Q: What does r²SCAN give for W2RhC (P6_3/mmc, #194)?
A: The theoretical band gap is 0.00 eV.

Task: estimate the GGA-PBEsol result for ilmenite-type CdSnO3.
Answer: theoretical band gap 1.04 eV
When it is measured, the band gap is 3.07 eV (ilmenite).

Q: What does r²SCAN give for InScGaAl2N5 (Cm, #8)?
A: The theoretical band gap is 2.45 eV.

Task: estimate the DD-r²SCANH result for NaSrAlF6 (P312, #149).
Answer: theoretical band gap 13.30 eV

Task: estimate the DD-r²SCANH result for LaSbS2F2 (Pmn2_1, #31) (+2.25% (001) biaxial strain, out-of-plane dimension fixed).
Answer: theoretical band gap 2.90 eV

Q: What does r²SCAN+SOC give for Ba2HfTiRh2P4 (C222)?
A: The theoretical band gap is 0.00 eV.

Task: estimate the GW (G₀W₀@PBE) result for AlN (F-43m, #216) (biaxially strained by -1% in the (001) plane).
Answer: theoretical band gap 4.60 eV
Experiment gives unstrained AlN (zincblende, F-43m) a band gap of 5.4 eV (indirect).

Task: estimate the GW (G₀W₀@HSE06) result for Bi2TeO6 (Ccce, #68) (keeping the Bi2SeO6 lattice).
Answer: theoretical band gap 3.04 eV

Task: estimate the HSEsol+SOC result for Ca3WO6 (P21/c).
Answer: theoretical band gap 4.70 eV
When it is measured, the band gap is 3.6 eV (powder, diffuse reflectance).

Q: What does M05-2X give for MnGa2S4 (I-4)?
A: The theoretical band gap is 5.73 eV.
Experiment gives MnGa2S4 (I-4) a band gap of 3.75 eV (single crystal, along c, spectroscopic ellipsometry).

Q: What does SCAN give for MoCu (P4/mmm, #123)?
A: The theoretical band gap is 0.00 eV.

Task: estimate the HSE result for CaMg2P2O8 (P-3, #147).
Answer: theoretical band gap 6.80 eV